First-principles data

| crystal | symmetry | system | theory | remark | effective mass of electrons [m0] | experiment |
|---|---|---|---|---|---|---|
| In2YLuO6 | #44 | - | PBEsol | - | 0.36 | - |
| Ga3P2As | P3m1 | +3% shear strain between [11-20] and [0001] | PBEsol | - | 0.18 | - |
| PdK2C2 | #164 | - | PBE | - | 0.37 | - |
| ZnCd6S7 | #119 | -1% biaxial strain in the (110) plane | PBE | - | 0.15 | - |
| SnSi4C5 | #160 | - | LAK | - | 0.40 | - |
| Ge2SeTe | - | sheet, +2% uniaxial strain in its plane, at right angles to a shortest lattice vector, other dimensions held | r²SCAN+rVV10 | - | 0.60 | - |
| MoW3O12 | #107 | - | PBEsol | doubtful | 0.23 | - |
| clinoenstatite-type magnesium metagermanate | - | at 3 GPa | TPSS | - | 0.34 | - |
| NiO | R-3m | +3% biaxial strain in the (11-20) plane | MS2 | doubtful | 1.07 | - |
| CdHg2Zn2S5 | Imm2 | - | PBEsol | - | 0.09 | - |
| PbSnCaCl6 | #149 | - | revTPSS | - | 0.64 | - |
| PbB2SnO6 | #148 | - | PBE | - | 0.51 | - |
| cubic potassium metatantalate | - | - | BLYP | - | 0.41 | electron mass 0.69 m_e (perovskite) |
| GaInP2 | #115 | - | WC | - | 0.07 | GaInP2 (alloy, F-43m): electron mass 0.092 m_e (film, optically detected cyclotron resonance) |
| HfGeSi2O8 | #44 | at 20 GPa | PBEsol | - | 0.49 | - |
| Ga2In2SeTe3 | #42 | - | r²SCAN | - | 0.20 | - |
| tetragonal lanthanum orthoniobate | - | +2% biaxial strain in the (001) plane, other dimensions held | PBEsol | doubtful: the k-points may have missed a band edge, or a crossing of bands | 2.76 | - |
| high quartz (silicon(IV) oxide) | - | - | PBE+D3(BJ) | - | 0.52 | SiO2 (amorphous): electron mass 0.5 m_e (film, tunnelling effective mass, thermally grown thin oxide, Fowler-Nordheim tunnelling) |
| Cu2ZnHfSe4 | I-4 | - | WC | - | 0.51 | - |
| BST 50/50 (BaSrTi2O6) | #123 | on the lattice of BaSrHf2O6 | PBEsol | doubtful | 0.63 | - |
| AlScN2 | #33 | - | r²SCAN | - | 1.27 | - |
| Ti3CaBa2O9 | #164 | - | LDA+U | - | 0.62 | - |
| GaAlB2N4 | #38 | +2% uniaxial strain along [001] | r²SCAN | - | 0.48 | - |
| octalithium plumbate (Li8PbO6) | #148 | +1.6% uniaxial strain along [0001] | PBEsol | - | 0.64 | - |